Q: What does HSE06 give for a Li substitutional on Si in A15 Mo3Si (1 in 8)?
A: The density of states within about 0.4 eV of the Fermi energy is 0.375 states/eV per atom.

Task: estimate the r2SCAN result for Ga substituting for As in HfCo4As2 (P42/mnm) (1 in 8).
Answer: lattice constant a 7.001 angstrom, lattice parameter c 3.772 angstrom, doped-site bond distance d_avg, averaged over the 6 nearest neighbours 2.375 angstrom and volume change per atom -0.270 %

Task: estimate the LDA result for 1T-ZrTe2 (P-3m1, No. 164).
Answer: density of states within about 0.4 eV of the Fermi energy 0.319 states/eV per atom

Q: What does N12 give for neutral antisite Co on the Ti sublattice in G-phase Ti6Co7Al16 (29-atom cell, from the pure elements)?
A: The formation enthalpy is 0.44 eV.

Q: What does LDA give for a neutral Ti vacancy (site 4 of 4) in ZrNbTi6Si8 (P2/m) (32-atom cell, from the pure elements) (remark: doubtful: it includes the strain energy of another functional's geometry)?
A: The formation enthalpy is 2.24 eV.

Q: What does r2SCAN+rVV10 give for an Au substitutional on Ta (site 1 of 2) in 4Hb-TaSe2 (25% Au)?
A: The density of states within about 0.4 eV of the Fermi energy is 0.617 states/eV per atom.

Experimentally, BaZnCO3F2 (P63/m) has a = 4.852, c = 9.854 Å (diffraction).
Task: estimate the r2SCAN result for BaZnCO3F2 (P63/m, No. 176).
Answer: lattice constant a 4.852 angstrom and lattice parameter c 9.816 angstrom

Q: What does PET-OMAD-S (machine-learned potential) give for AuCu8 (I4/mmm, No. 139)?
A: The C44 is 74.22 GPa, the Poisson's ratio (Hill) is 0.356, the longitudinal wave speed cL in a polycrystal is 4.477 km/s, the transverse sound velocity vt of the polycrystalline aggregate is 2.119 km/s and the Debye temperature (elastic) is 310.1 K.

Q: What does GAM give for VW8Mo4(10-11) surface (R-3m, No. 166) (3.8 Å film) (remark: doubtful: it includes the strain energy of another functional's geometry)?
A: The surface formation energy is 4.26 J m⁻².

Task: estimate the r2SCAN result for KLiCu2Br4 (I222, No. 23).
Answer: mean atomic volume 27.8 Å^3/atom

Q: What does rMS-RPBEl give for Hf4C2SiGe (P-6m2, No. 187)?
A: The density of states within about 0.2 eV of the Fermi energy is 0.319 states/eV per atom.

Q: What does r2SCAN+D4 give for an isolated sheet of AuF2 (Cmce, No. 64) (4 layers) (remark: doubtful: the k-mesh, or the interpolation on it, may be too coarse)?
A: The density of states within about 0.2 eV of the Fermi energy is 0.372 states/eV per atom.

Experiment gives MgO2 (Pa-3) an optical gap of 4.41 eV (nanostructure, UV-Vis absorption).
Task: estimate the TASK result for a Be substitutional on O in MgO2 (Pa-3, No. 205) (6.25% Be).
Answer: calculated maximum gap around the Fermi energy 3.205 eV and calculated occupied-unoccupied gap 3.205 eV

Q: What does r2SCAN give for KHg2AlS4 (I222)?
A: The hole effective mass (harmonic mean over directions) is 1.401 m_0.

Task: estimate the PBEsol result for Cu3Si(311) surface (Pm-3m, No. 221) (9.7 Å film).
Answer: work function Φ 4.65 eV

Q: What does r2SCAN give for the (11-20) surface of MgHg3Te4 (R3m) (11.5 Å film)?
A: The average distance from each atom to its closest neighbor is 2.785 angstrom, the height difference between the highest and lowest nuclei in the film is 9.774 angstrom and the minimum interatomic distance is 2.737 angstrom.